Formula  Space group  Case  Method  Remark  Result  experimental value
WNi₂Os₃  P2₁/m  nonmagnetic calculation  GGA-PBE  -  ρ 17.93 g/cc; E_coh 7.19 eV per atom; DOS at the Fermi level 0.81 per eV per atom  -
Ca₂YAs₂  P3̄m1  -  r²SCAN  -  volume per atom 31.7 Å³ per atom  -
TcAl  Pm3̄m  -  a learned potential, on a structure that the potential relaxed and DFT didn't  -  mean atomic volume of the structure optimised with a machine-learned potential and not with DFT 13.89 Å³ per atom; energy of formation ΔEf from a machine-learned interatomic potential at the geometry optimized with that potential rather than DFT -0.229 eV per atom; ΔE_MLIP vs. competing phases (MLIP-relaxed, not DFT-relaxed) 205 meV per atom  -
Lu₂MnTcO₆  P2₁/c  -  r2SCAN+U  -  maximum local moment m_max 4.09 μ_B; spontaneous magnetization 0.20 T; min(E_non-FM) − EFM -105 meV per magnetic atom  -
Gd₃NiRh₂Sn₃  P6̄2m  -  r²SCAN  -  volume per atom 20.8 Å³ per atom  -
CsMn₂P₂  I4/mmm  -  r2SCAN+rVV10  -  maximum local moment m_max 3.47 μ_B; spontaneous magnetization 0.00 T; absolute value of the spin polarization at EF 0.0 %; min(E_non-FM) − EFM -257 meV per magnetic atom  ordered moment = 2.94 μB (for Mn, 3.5 K, neutron powder diffraction)
Er₃Au  P4₂/n  -  r²SCAN  -  volume per atom 26.8 Å³ per atom  -
Tb(OH)₃  P2/m  -  HSE  4f levels left out  computed band gap 4.66 eV  -